Computed values

[GW (G0W0 from r²SCAN)] orthorhombic SnSe [Pnma], +0.8% strain applied along the [100] axis: computed electronic band gap = 1.05 eV; vs experiment: unstrained SnSe (orthorhombic (GeS-type, Pnma)): band gap = 0.89 eV (single crystal, 300 K, optical absorption)
[DFT-r2SCAN] Ti2IrAg [P4/mmm]: computed electronic band gap = 0.00 eV
[HSE06+BSE] zircon-type LuVO4 (remark: doubtful): exciton binding energy (lowest direct state) = 1.056 eV, n(589 nm) with excitonic effects = 2.199
[DFT-r2SCAN] Ag2PSe4 [I-42m]: density of states N(E) averaged over approximately EF ± 0.2 eV = 0.556 states/eV per atom
[N12] RhInBr6 [C2]: CBM effective mass = 2.23 m₀
[r²SCAN+SOC] ZrWMo2Si8 [P4/mmm]: formation energy per atom = -0.39 eV per atom
[DFT (LDA)] CuAlSeS [Cc]: mh* (harmonic average over directions) = 0.434 m₀, highest phonon frequency at q = 0 for the cell used in the calculation = 431.8 1/cm, CuAlSe2–CuAlS2 mixing energy (I-42d endmembers as reference) = 4.773 meV/atom
[DFT (LDA)] L10 MnPd [P4/mmm], -0.75% strain applied along the [110] axis: density of states N(E) averaged over approximately EF ± 0.4 eV = 0.645 states/eV per atom, max. atomic spin moment ms = 3.469 μB, strain energy = 0.529 meV/atom, uniaxial tensile stress (negative in compression) = -1.558 GPa; vs experiment: unstrained MnPd (CuAuI type, P4/mmm): ordered moment = 4.4 μB (for Mn, 298 K, neutron diffraction)
[TPSSh] ScAgTe2 [R3m] (remark: doubtful: it includes the strain energy of another functional's geometry): total energy with respect to the P-3m1 structure = 4.66 meV/atom
[TPSS] Zr2WSi6 [C222]: computed electronic band gap = 0.00 eV
[HSE06+BSE] AlB2N3 [P6_3mc], -1.5% biaxial strain parallel to (0001): exciton binding energy (lowest direct state) = 0.407 eV, energy of the lowest optically active exciton = 5.942 eV, n(589 nm) with excitonic effects = 2.188
[PET-MAD-S 1.6 (machine-learned potential)] Mo2Al [I4/mcm] (remark: without LO-TO splitting): highest-frequency Γ mode without LO–TO splitting = 533 1/cm
[DFT-r2SCAN] Ta4CuAu2 [Cmmm]: density of states N(E) averaged over approximately EF ± 0.2 eV = 0.708 states/eV per atom
[DFT-PBEsol] YHf2Rh3 [P4/mmm]: elastic constant C33 = 206.6 GPa, elastic constant C44 = 43.20 GPa, Drude ħω_p (rms average over x, y and z) = 4.868 eV, in-plane Drude plasma frequency = 5.072 eV, bare c-axis plasma frequency ωp,c = 4.432 eV, directionally averaged resistivity–mean free path product = 9.847 10⁻¹⁶ Ω m²
[TPSSh] CsLuO2 [R-3m]: computed minimum vertical band gap = 3.599 eV
[PBEsol+DMFT] Mn2CoGa [F-43m], (001) in-plane biaxial strain of +3.6%, no out-of-plane cell relaxation: largest long-lived d-shell local moment in the paramagnetic state = 3.499 μB, largest instantaneous d-electron local moment = 3.673 μB
[Stillinger-Weber (force field)] Cd5HgSTe5 [P3m1] (remark: without LO-TO splitting): highest-frequency Γ mode without LO–TO splitting = 329 1/cm
[HSEsol] Sr2IrBiO6 [P-1], using the Ba2IrBiO6 cell parameters: magnetic moment = 0.20 μB/atom
[DFT-PBEsol] InAl3As2Sb2 [R3m], at 1.5 GPa: V/N = 26.6 Å³/atom
[DFT-r2SCAN] Mg7Se3Te4 [R3m]: V/N = 30.4 Å³/atom
[SCAN+rVV10] ZrPdAl [P6_3/mmc]: V/N = 17.4 Å³/atom
[DFT-r2SCAN] SnSi9 [Imm2]: bulk modulus K = 89 GPa
[DFT-r2SCAN] BeHF [I2_12_12_1], -3% biaxial strain parallel to (100): V/N = 9.8 Å³/atom
[DFT (LDA)] Mg2CdO3 [Immm]: V/N = 10.5 Å³/atom
[DFT-HSE06] NaIn2GaI4 [P2/m], ε = +1.5% along [001], all other strain components zero: computed minimum vertical band gap = 1.980 eV
[DFT-HSE06] AlB2P3 [P3m1], at 7.5 GPa: computed electronic band gap = 0.00 eV
[DFT-PBEsol] NaCd2GaSe4 [I-42m]: θD from the mean sound velocity = 177.8 K
[DFT-HSE06] Sr2CaGeO [P4/mmm] (remark: doubtful: the cell and its end members may not have kept one structure): Ca3GeO–Sr3GeO mixing energy (Pm-3m endmembers as reference) = 22.10 meV/atom
[DFT-HSE06] Mg2NbRh4In [P4/mmm] (remark: doubtful: the average over energy may be far from the value at the Fermi level itself, and can even change the other way): density of states N(E) averaged over approximately EF ± 0.2 eV = 0.218 states/eV per atom
[DFT-r2SCAN] MnRu [Pmma]: V/N = 12.0 Å³/atom
[HSE12s] LaRuSi3 [I4mm]: V/N = 17.8 Å³/atom
[DFT-PBEsol] FrCsPtH2 [Cmcm]: V/N = 25.4 Å³/atom